Crystal & Symmetry & Case & Functional & Remark & Result & measured \\
\hline
Ga4Al2N3As3 & P3m1 & -1% biaxial strain in the (0001) plane & DFT (LDA) & - & D(E) averaged from about 0.4 eV below to about 0.4 eV above E$_F$ 0.098 states/eV per atom; E$_{strain}$ 1.962 meV atom⁻¹; avg. in-plane stress (+ = tension) -1.903 GPa & - \\
C2 Nb1 Si1 & P3m1 & - & MS2 & - & D(E) averaged from about 0.4 eV below to about 0.4 eV above E$_F$ 0.231 states/eV per atom & - \\
C2 Pb1 Si2 Sn1 & P3m1 & under uniaxial strain of -2.4% in the [0001] direction & rSCAN & - & D(E) averaged from about 0.4 eV below to about 0.4 eV above E$_F$ 0.234 states/eV per atom & - \\
Co3NiSi8 & Cmmm & - & WC & - & D(E) averaged from about 0.4 eV below to about 0.4 eV above E$_F$ 0.282 states/eV per atom & - \\
Cr3 Nb1 O8 & Pm & - & r2SCAN+rVV10 & - & D(E) averaged from about 0.4 eV below to about 0.4 eV above E$_F$ 0.257 states/eV per atom; spin polarization near E$_F$ 100 %; highest spin magnetic moment among all atomic sites 2.134 μ_B & - \\
Al10 Ba10 Bi1 In1 & Pmm2 & under biaxial strain of +0.8% in the (001) plane & DFT-PBE & - & D(E) averaged from about 0.4 eV below to about 0.4 eV above E$_F$ 0.530 states/eV per atom & - \\
Al4 In2 N5 Sb1 & P3m1 & - & DFT (LDA) & - & D(E) averaged from about 0.4 eV below to about 0.4 eV above E$_F$ 0.117 states/eV per atom & - \\
Ir1 O4 Ta1 & Pmn2$_1$ & - & DFT-PBEsol & - & D(E) averaged from about 0.4 eV below to about 0.4 eV above E$_F$ 0.352 states/eV per atom & - \\
thiospinel CuIr$_2$S$_4$ & - & - & DFT-r2SCAN & doubtful & D(E) averaged from about 0.4 eV below to about 0.4 eV above E$_F$ 0.487 states/eV per atom & - \\
Nb3 Se8 V1 & P3m1 & strained +3.38% in shear between [0001] and [1-100] & PBE+D3(BJ) & - & D(E) averaged from about 0.4 eV below to about 0.4 eV above E$_F$ 0.651 states/eV per atom; spin polarization near E$_F$ -8.54 %; highest spin magnetic moment among all atomic sites 0.827 μ_B; E$_{strain}$ 1.335 meV atom⁻¹; τ 0.595 GPa & - \\
Ag2 La2 Sn1 Zn1 & Pc & - & vdW-DF & - & D(E) averaged from about 0.4 eV below to about 0.4 eV above E$_F$ 0.717 states/eV per atom & - \\
Ti3W3Al2C4 & P-3m1 & - & PW91 & - & D(E) averaged from about 0.4 eV below to about 0.4 eV above E$_F$ 0.361 states/eV per atom & - \\
Ge3 Sn1 & Cm & - & DFT-PBEsol & - & D(E) averaged from about 0.4 eV below to about 0.4 eV above E$_F$ 0.106 states/eV per atom & - \\
Si1 Ti2 & Fd-3m & - & DFT-PBEsol & - & D(E) averaged from about 0.4 eV below to about 0.4 eV above E$_F$ 0.874 states/eV per atom & - \\
Al13 Os4 & C2/m & under uniaxial strain of +0.75% in the [100] direction & DFT-PBE & - & D(E) averaged from about 0.4 eV below to about 0.4 eV above E$_F$ 0.251 states/eV per atom; E$_{strain}$ 0.577 meV atom⁻¹; uniaxial stress σ (positive in tension) 1.562 GPa & - \\
C1 Pb1 Si1 Sn1 & P3m1 & using the GeSiCSn cell parameters & DFT-r2SCAN & - & D(E) averaged from about 0.4 eV below to about 0.4 eV above E$_F$ 0.310 states/eV per atom & - \\
Se4 Ta1 V1 & P-6m2 & non-spin-polarized & PBE+D3(BJ) & doubtful & D(E) averaged from about 0.4 eV below to about 0.4 eV above E$_F$ 0.728 states/eV per atom & - \\
C2 Si1 Ta1 & P3m1 & - & DFT-PBE & - & D(E) averaged from about 0.4 eV below to about 0.4 eV above E$_F$ 0.356 states/eV per atom & - \\
Mo3 Ni2 Si10 & I4/mmm & - & LAK & - & D(E) averaged from about 0.4 eV below to about 0.4 eV above E$_F$ 0.336 states/eV per atom & - \\
MnNiO2 & Fd-3m & - & DFT-PBE & not the ground state; doubtful & D(E) averaged from about 0.4 eV below to about 0.4 eV above E$_F$ 1.064 states/eV per atom; spin polarization near E$_F$ -18.00 %; highest spin magnetic moment among all atomic sites 3.827 μ_B & - \\
Re1 S1 Te1 & Pm & - & DFT-PBEsol & - & D(E) averaged from about 0.4 eV below to about 0.4 eV above E$_F$ 0.340 states/eV per atom & - \\
As3 K4 & Cmcm & - & DFT-PBEsol & - & D(E) averaged from about 0.4 eV below to about 0.4 eV above E$_F$ 0.278 states/eV per atom & - \\
Ag7 In1 O4 & C2/m & under biaxial strain of +1.5% in the (001) plane & DFT-PBE & doubtful: the average over energy may be far from the value at the Fermi level itself, and can even change the other way & D(E) averaged from about 0.4 eV below to about 0.4 eV above E$_F$ 0.089 states/eV per atom & - \\
C5 Ge1 Si5 Sn1 & Pm & - & DFT-PBE & - & D(E) averaged from about 0.4 eV below to about 0.4 eV above E$_F$ 0.111 states/eV per atom & - \\
CrTiRu2O8 & P2/m & - & DFT-PBE & doubtful & D(E) averaged from about 0.4 eV below to about 0.4 eV above E$_F$ 0.759 states/eV per atom & - \\
S1 Se7 Sn4 & Pm & - & r2SCAN+rVV10 & - & D(E) averaged from about 0.4 eV below to about 0.4 eV above E$_F$ 0.208 states/eV per atom & - \\
As1 Ni1 O3 & R3c & - & PW91 & not the ground state & D(E) averaged from about 0.4 eV below to about 0.4 eV above E$_F$ 0.307 states/eV per atom; spin polarization near E$_F$ -8.34 %; highest spin magnetic moment among all atomic sites 1.496 μ_B & - \\
orthorhombic LaTiO3 & Pnma & -0.75% biaxial strain in the (001) plane & WC & doubtful: the average over energy may be far from the value at the Fermi level itself, and can even change the other way & D(E) averaged from about 0.4 eV below to about 0.4 eV above E$_F$ 0.427 states/eV per atom & - \\
L10 PtCo & P4/mmm & - & WC & not the ground state; doubtful: the run may have ended in a false, metastable or unconverged electronic or spin state & D(E) averaged from about 0.4 eV below to about 0.4 eV above E$_F$ 1.521 states/eV per atom; highest spin magnetic moment among all atomic sites 1.528 μ_B & ordered moment = 1.7 μB (for Co, on a powder) \\
Ta3Nb3C2N4 & Pm & -1.5% biaxial strain in the (010) plane & DFT-PBEsol & - & D(E) averaged from about 0.4 eV below to about 0.4 eV above E$_F$ 0.234 states/eV per atom & - \\
S1 Te1 W1 & Pm & under uniaxial strain of -1% in the [010] direction & DFT (LDA) & - & D(E) averaged from about 0.4 eV below to about 0.4 eV above E$_F$ 0.281 states/eV per atom & - \\
Mo1 Si8 Ti2 Zr1 & C222 & under uniaxial strain of -1.2% in the [001] direction & DFT-PBE & - & D(E) averaged from about 0.4 eV below to about 0.4 eV above E$_F$ 0.352 states/eV per atom; E$_{strain}$ 2.274 meV atom⁻¹; uniaxial stress σ (positive in tension) -3.860 GPa & - \\